First-principles data

Calculations on Rh4 Sb6 Se3 Sn3 (space group R3) with r2SCAN+rVV10 yield a volume of 23.8 Å³/atom.
With r2SCAN meta-GGA, we obtain for La6 Ni1 Sn2 (space group Immm) a volume of 32.1 Å³/atom.
Calculations on F6 Na1 Ni2 Rb1 (space group Amm2) with r2SCAN+rVV10 yield a volume of 12.6 Å³/atom.
Calculations on Cr1 Fe1 O4 Zn1 (space group P-4m2) with r2SCAN meta-GGA yield a volume of 10.5 Å³/atom.
Calculations on B5 Cu3 Pt9 (space group P-62m) with r2SCAN meta-GGA yield a volume of 12.3 Å³/atom.
Calculations on I1 Na3 O6 Rb2 (space group C2/m) with r2SCAN+rVV10 yield a volume of 14.8 Å³/atom.
With r2SCAN meta-GGA, we obtain for F4 Pb1 Pt1 (space group I4/mcm) a volume of 15.9 Å³/atom.
Calculations on UO2(SeO3) (space group P21/m) with DFT (PBE) yield a volume of 17.0 Å³/atom. Experimentally, it has a volume of 15.22 Å³/atom (diffraction).
With r2SCAN+rVV10, we obtain for CrP2 (space group Pnnm) a volume of 15.0 Å³/atom.
With r2SCAN meta-GGA, we obtain for Co2GeSi (space group P21) a volume of 11.2 Å³/atom.
With DFT (PBE), we obtain for half-Heusler HfCoSb a volume of 18.6 Å³/atom.
With r2SCAN+rVV10, we obtain for KAuBr4 (space group C2/c) a volume of 31.1 Å³/atom. Measurements on KAuBr4 (P21/c) find a volume of 31.79 Å³/atom (293 K, diffraction).
With r2SCAN meta-GGA, we obtain for C1 Zn2 (space group Fm-3m) a volume of 11.4 Å³/atom.
Calculations on As6 Ir7 Zr4 (space group Im-3m) with DFT (PBE) yield a volume of 16.7 Å³/atom.
With r2SCAN meta-GGA, we obtain for Li5Cr3O8 (space group F222) a volume of 8.3 Å³/atom.
With r2SCAN+rVV10, we obtain for Al2 Ca1 S4 (space group I-4) a volume of 22.5 Å³/atom.
Calculations on Hg3 Se4 Tl2 (space group C2/c) with r2SCAN meta-GGA yield a volume of 29.3 Å³/atom. When it is measured, the volume is 27.26 Å³/atom (293 K, diffraction).
With r2SCAN+rVV10, we obtain for Cl6 Tc1 V1 (space group C2) a volume of 22.2 Å³/atom.
Calculations on MgCo2O4 (space group Imma) with r2SCAN meta-GGA yield a volume of 9.7 Å³/atom.
With DFT (PBE), we obtain for Cr2 Rb3 Se6 Tl3 (space group P-62m) a volume of 35.8 Å³/atom.
Calculations on Ag1 F4 Li1 (space group I4/mcm) with r2SCAN+rVV10 yield a volume of 11.4 Å³/atom.
Calculations on CsBF4 (space group P4/n) with HSE06 hybrid DFT yield a volume of 17.7 Å³/atom. As measured, CsBF4 (Pnma) has a volume of 18.14 Å³/atom (diffraction).
Calculations on MnRh (space group Pm-3m) with r2SCAN meta-GGA yield a volume of 14.0 Å³/atom. Measurements on MnRh (Pm-3m) find a volume of 14.20 Å³/atom (diffraction).
With r2SCAN+rVV10, we obtain for tetragonal KCrF3 a volume of 14.3 Å³/atom. Measurements on it find a volume of 14.69 Å³/atom (diffraction).